Calculated properties

crystal, symmetry, case, theory, computed smallest valence-to-conduction band gap at the same k-point [eV], lab value
CuAlCl4 (cuprous aluminum tetrachloride), I-4, -, vdW-DF-cx, 3.067, "CuAlCl4 (P-42c): optical gap 4.39 eV (powder, diffuse reflectance)"
PdCaO3, Cmcm, -, GW (G0W0@r²SCAN), 2.179, -
Cd2PbRb2S4, C2/m, -, DFT (PBEsol), 2.000, -
AgCaP, P63/mmc, -, HSE06 hybrid DFT, 0.922, -
InTl2LuCl6, R3, at the lattice parameters of ScTl2InCl6, DFT (PBEsol), 3.097, -
Sr2TeI2, R-3m, -, PBE0+SOC, 4.694, -
SnIn2ZnN4, I-4, -, HSE06 hybrid DFT, 0.861, -
BiTa2Cs3O9, P-3m1, -, DFT (PBEsol), 0.557, -
TiO2 (titanium dioxide), Pna21, -2% [010] uniaxial strain, r2SCAN meta-GGA, 3.764, "unstrained TiO2 (anatase, I41/amd): smallest direct gap 3.98 eV (experiment quoted from earlier work)"
InAuHf, F-43m, +2% (001) biaxial strain, HSE06 hybrid DFT, 1.032, -
Cs2TeN2, R-3m, -, BEEF-vdW, 1.233, -
In3GaSe2S2, R3m, -, MGGAC, 1.851, -
In3TlH4Se4, P1, at the lattice parameters of TlIn3H4S4, r²SCAN+D3(BJ), 1.998, -
AlInCu2Te4, I-42m, -, HISS+SOC, 1.237, -
SrSeF6, C2/m, -, AM05, 4.599, -
BiHgBaNa, F-43m, -, HSE06 hybrid DFT, 1.090, -